Computed values

InCu5 (P-3m1)
functional: MACE-MPA-0 (machine-learned potential)
V/N: 14 Å3/atom

Sr3Sc2O6 (I4/mmm)
functional: r2SCAN meta-GGA
V/N: 15 Å3/atom

MnZn4Se4Te (No. 82), constrained to the Cd4MnSe4Te lattice
functional: TM
maximum site-projected spin moment: 4.432 μ_B

alpha-TeO2 (P41212)
functional: DFT-LDA
V/N: 14 Å3/atom
measured: volume = 14.66 Å³/atom (diffraction)

Mn2NiFeO6 (No. 146)
functional: LDA+U
remark: not the ground state
net magnetization: 1.2 Bohr magnetons per atom

NiRbCsC2 (No. 187)
functional: MACE-MPA-0 (machine-learned potential)
bulk modulus B: 28 GPa

Sr4TeSe3 (I4/mmm)
functional: GGA-PBEsol
V/N: 31 Å3/atom

Ag6Ti2HfMg3 (No. 65), uniaxially strained by +1% along [100]
functional: GGA-PBEsol
net magnetization: 0.2 Bohr magnetons per atom

K2RbFrCl4 (No. 10)
functional: SCAN+rVV10
conduction-band effective mass: 0.42 m_e

BSe (boron monoselenide) (No. 225)
functional: r²SCAN+rVV10
ρ: 5.761 g/cm3
average nearest-neighbor distance: 2.348 angstrom
unit-cell edge length a: 4.695 angstrom
shortest interatomic distance involving B: 2.348 angstrom

CF4 (Cmc21), at 1 GPa
functional: HSE06+D3
remark: doubtful
reciprocal of the direction-averaged inverse hole effective mass: 7.835 m_e

ordered Sn0.5Ge0.25Si0.25P (No. 82)
functional: SCAN+rVV10
remark: doubtful: it includes the strain energy of another functional's geometry
ΔHf: 0.1 eV per atom

Co3GeSi (No. 63)
functional: GGA-PBEsol
d_max from Si to its first coordination shell: 2.361 angstrom

Ag3Cu3Al (R3m)
functional: GGA-PBEsol
unit-cell edge length a: 2.773 angstrom
cell length c: 45.11 angstrom
ρ: 8.976 g/cm3
average nearest-neighbor distance: 2.626 angstrom

Ni2AgCu5 (C2/m), +3% uniaxial strain along [001]
functional: HSE06 hybrid DFT
calculated band gap Eg: 0.0 eV

AlNi7Ge2 (No. 139)
functional: PET-OMat-S (machine-learned potential)
frequency of the lowest Γ-point optical mode (negative values denote imaginary frequencies): 108.9 1/cm

Os7W6 (No. 166)
functional: HSE06 hybrid DFT
electronic DOS in a window of about ±0.4 eV centered on the Fermi energy: 0.639 states/eV per atom

Ir2V3 (No. 123)
functional: GGA-PBEsol
V/N: 13 Å3/atom

Mo4Ti5 (No. 164)
functional: HSE03
V/N: 16 Å3/atom

Ni6AlSe2 (I4mm)
functional: r2SCAN meta-GGA
V/N: 13 Å3/atom

Al3Cu2CoTaScLi (No. 6)
functional: optB86b-vdW
electronic DOS in a window of about ±0.2 eV centered on the Fermi energy: 0.726 states/eV per atom

ZnTe (P63mc), +2% biaxial strain in the (0001) plane
functional: GLLB-SC
calculated band gap Eg: 1.7 eV
measured: unstrained ZnTe (phase not stated): band gap = 2.26 eV (300 K, direct; zincblende and wurtzite not distinguished)

Bi2VZr3Sc3 (No. 189)
functional: HSE06 hybrid DFT
electronic DOS in a window of about ±0.2 eV centered on the Fermi energy: 0.747 states/eV per atom

Sn3Cu6PdNi2 (No. 44), under 20 GPa
functional: GGA-PBEsol
electronic DOS in a window of about ±0.4 eV centered on the Fermi energy: 0.389 states/eV per atom